With MACE-MPA-0 (machine-learned potential), we obtain for cubic ordered Sr0.5Ca0.5Cd (space group Fm-3m) an average volume per atom of 31 Å3/atom.
With DFT (LDA), we obtain for the (10-10) surface of Ag2F (space group P-3m1) (12.5 Å film) an average nearest-neighbour interatomic distance of 2.335 angstrom, a slab thickness d between the centres of the outermost atoms of 11.25 angstrom and a minimum atomic pair distance r_min of 2.290 angstrom.
Calculations on the neutral chromium self-interstitial in rhombohedral chromic fluoride (CrF3) (space group R-3c) (supercell of 32 atoms) with DFT (LDA) yield a total spin moment ms of the cell of 30 Bohr magnetons and a maximum local spin moment of 3.642 Bohr magnetons.
With DFT-PBEsol, we obtain for a neutral zirconium-on-germanium antisite defect in orthorhombic zirconium orthogermanate (ZrGeO4) (space group Cmmm) (supercell of 24 atoms) an average nearest-neighbor outward relaxation at the defect site of 0.135 angstrom and a max. displacement of host atoms of 0.257 angstrom.
Calculations on LaBa2TaO6 (space group C2/m) with DFT-PBEsol yield a unit-cell parameter a of 10.47 angstrom, a cell parameter along the b axis of 6.056 angstrom, a length of lattice vector c of 6.143 angstrom, a density of 7.198 g/cm³, an average nearest-neighbour interatomic distance of 2.173 angstrom and an angle β between the conventional lattice vectors a and c of 125.1 deg.
Calculations on the (100) surface plane of tetragonal hafnium(IV) silicate (HfSiO4) (space group I-4m2) (thickness t = 3.7 Å) with DFT-PBE yield an ionization energy of 7.4 eV.
With DFT-PBE, we obtain for the (111) surface of L12 PtNi3 (space group Pm-3m) (4.2 Å film) a work function φ of 5.2 eV.
Calculations on P substituting for S in zinc-blende CdS (space group F-43m) (1 in 16) with DFT-PBE yield a unit-cell parameter a of 5.933 angstrom, an average distance from the impurity site to the 4 nearest atoms of 2.520 angstrom and a relative change in mean atomic volume of 0.053 %.
With PBEsol+U, we obtain for the (100) surface plane of layered perovskite TiLaLiO4 (thickness t = 7.5 Å) (remark: doubtful: it includes the strain energy of another functional's geometry) a specific surface energy of 1.1 J/m^2.
Calculations on orthorhombic HgPbSn2SeTe3 (space group Amm2) with DFT-PBEsol yield an average distance from Sn to its 2 nearest neighbors of 2.959 angstrom.
With DFT-PBE, we obtain for a substitutional silicon impurity at the aluminum site in rhombohedral scandium orthoaluminate (ScAlO3) (space group R3c) (1 of 8 replaced) a total spin moment ms of the cell of 0.999 Bohr magnetons and a maximum local spin moment of 0.162 Bohr magnetons.
Calculations on rhombohedral ordered In0.4Al0.6As (space group R3m) with DFT-PBEsol yield a ΔEf of -0.3 eV atom⁻¹.
With DFT-PBE, we obtain for the (110) surface plane of tetragonal Sc4YN5 (space group I4/m) (thickness t = 10.2 Å) a conduction band minimum below the vacuum level of 3.3 eV.
With DFT-PBEsol, we obtain for Te substituting for S in Ta4SeS (space group P4mm) (1 in 4) a substitution energy E_sub of 1.3 eV.
Calculations on the (100) surface plane of orthorhombic ordered PtGe0.5Si0.5 (space group Pmn2_1) (thickness t = 7.3 Å) with DFT-PBEsol yield a specific surface energy of 1.5 J/m^2.
With DFT-PBEsol, we obtain for vacancy-ordered double perovskite cesium hexaiodotellurate(IV) a ΔEf of -1.0 eV atom⁻¹.
With PBE+D3(BJ), we obtain for a neutral arsenic vacancy (site 1 of 3) in monoclinic GaAl5NP2As3 (space group Cm) (36-atom cell, chemical potentials of the pure elements) (remark: doubtful: it includes the strain energy of another functional's geometry) an energy of formation of 2.6 eV.
With r2SCAN0, we obtain for the (010) surface plane of monoclinic Rh3LiNa2O6 (space group C2/m) (thickness t = 9.4 Å) a calculated smallest direct gap of 2.288 eV.
Calculations on the (100) surface plane of tetragonal Pb2SnCGe2 (space group I-4m2) (thickness t = 6.2 Å) with rev-vdW-DF2 (remark: doubtful: it includes the strain energy of another functional's geometry) yield a specific surface energy of 0.3 J/m^2.
With DFT-PBEsol, we obtain for a substitutional gold impurity at the ruthenium site (next to 4 Co, 4 Nb and 4 Ru) in tetragonal Co3Ru3Nb2 (space group P-4m2) (16.7% Au substitution) a N(E) within ~0.4 eV of EF of 1.000 states/eV per atom.
With r2SCAN+rVV10, we obtain for the (111) surface of α-Sn (space group Fd-3m) (15.1 Å film, hydrogen-capped) a conduction band minimum below the vacuum level of 4.5 eV.
Calculations on Ba2ZnMoO6 (space group Fm-3m) with DFT-PBE yield a unit-cell parameter a of 8.180 angstrom. In the lab, it shows a = 8.103 Å.
With rev-vdW-DF2, we obtain for a 2D slab of hexagonal NbSSe (space group P6_3mc) (layer count 1) a ΔEf of -1.0 eV atom⁻¹.
With DFT-PBE, we obtain for the (001) surface plane of tetragonal HfBa2O4 (space group I4/mmm) (thickness t = 6.8 Å) an average nearest-neighbour interatomic distance of 2.319 angstrom, a slab thickness d between the centres of the outermost atoms of 4.175 angstrom and a minimum atomic pair distance r_min of 2.087 angstrom.
With PBE+D2, we obtain for a sheet of SbVC2 (space group R3m) (1 layer) a calculated E_gap of 0.6 eV.
Calculations on the (110) surface plane of orthorhombic ZnCu3 (space group Pmmm) (thickness t = 4.2 Å) with DFT-PBE (remark: doubtful) yield a N(E) within ~0.2 eV of EF of 0.406 states/eV per atom.
With DFT-PBEsol, we obtain for a neutral carbon vacancy (site 1 of 5) in monoclinic ordered Sn0.2Si0.8C (space group Cm) (30-atom cell, chemical potentials of the pure elements) an energy of formation of 4.5 eV.
With PET-MAD-S 1.6 (machine-learned potential), we obtain for orthorhombic dicesium telluride (Cs2Te) (space group Pnma) an average volume per atom of 53 Å3/atom.
Calculations on monoclinic ordered Hf0.5Zr0.5N (space group Pm) with PET-OMat-S (machine-learned potential) yield a ΔEf of -1.8 eV atom⁻¹.
Calculations on a 2D slab of tetradymite-type Sb2SeTe2 (layer count 1) with PBE+D3 yield a conduction band minimum below the vacuum level of 4.2 eV.
Calculations on the (001) surface plane of tetragonal ordered Ge0.5Si0.5O2 (space group P-42_1m) (thickness t = 16.7 Å) with DFT-HSE06 yield a calculated E_gap of 2.8 eV.
With PW91, we obtain for rhombohedral SnPbSTe (space group R3m) (remark: doubtful: it includes the strain energy of another functional's geometry) a ΔEf of -0.4 eV atom⁻¹.